Calculated properties

Within PET-OMat-S (machine-learned potential), Ba1 Cu1 In1 in C2/m, no. 12 is found to have a bulk modulus of 32 GPa. Within r2SCAN, Al3 Ir2 Rh4 Sn3 in Pmmm, no. 47 is found to have a near-Fermi-level density of states (DOS, window half-width ≈ 0.4 eV) of 0.374 states/eV per atom. Within rVV10, C12H11Cl3CoN6 in P-1, no. 2 (P = 3 GPa) is found to have a lowest ω_opt(Γ) (< 0 if imaginary) of 29.76 cm⁻¹. Within r2SCAN+D3(BJ), Hf4 S5 Se5 Ti1 in P3m1, no. 156 ((0001) in-plane biaxial strain of -1%) is found to have an ε_zz (z normal to the (0001) plane) of 0.437 %. Co1 Ta2 in I4/mcm, no. 140 (+1.6% uniaxial deformation along [001]) was studied in r2SCAN, where its volume equals 15 Å³/atom. When unstrained Co1 Ta2 (I4/mcm) is measured, the volume is 15.49 Å³/atom (diffraction). SeO2 in P212121 (at 2 GPa) was studied in LAK, where its theoretical smallest valence-to-conduction band gap at the same k-point equals 4.145 eV. Within r2SCAN, O6 Ru1 Sr3 in R-3, no. 148 is found to have a volume of 16 Å³/atom. Within OFR2, Cu1 Pd5 in R32, no. 155 is found to have a theoretical energy band gap of 0.0 eV. Within HSE06, Nb1 Si4 Ti2 V1 in Pmmm, no. 47 is found to have a theoretical energy band gap of 0.0 eV. Si8 V1 W3 in Cmmm, no. 65 was studied in r2SCAN, where its theoretical energy band gap equals 0.0 eV. Within PBEsol, Ba2 O6 Pr1 Ru1 in P4/mmm, no. 123 (+1.5% uniaxial deformation along [100]) is found to have a volume of 15 Å³/atom. Within optPBE-vdW, RuCo2Ni in Cm (at 4 GPa) is found to have a near-Fermi-level density of states (DOS, window half-width ≈ 0.2 eV) of 1.480 states/eV per atom, an average band velocity magnitude at E_F of 2.428 10⁵ m/s, a spin polarisation in the vicinity of the Fermi level of -7.50 % and a highest spin magnetic moment among all atomic sites of 1.117 μB. Co2 Ni1 Pd1 Ru4 in Amm2, no. 38 (in the Fe4Co2PdNi lattice) was studied in r2SCAN (remark: doubtful: it relaxed to a cell whose proportions differ from the given one's by over 8%), where its magnetic moment per atom equals 0.5 μB/atom. Al3 As1 B4 N6 in R3m, no. 160 was studied in PBEsol, where its near-Fermi-level density of states (DOS, window half-width ≈ 0.4 eV) equals 0.062 states/eV per atom. Within PBEsol+SOC, Al9 Mn2 Sr1 in P6/mmm, no. 191 is found to have a magnetic moment per atom of 0.2 μB/atom. Within optB88-vdW, Au4In3Sn3Sb2 in R3m (-0.5% biaxial strain in the (0001) plane) is found to have a near-Fermi-level density of states (DOS, window half-width ≈ 0.4 eV) of 0.431 states/eV per atom.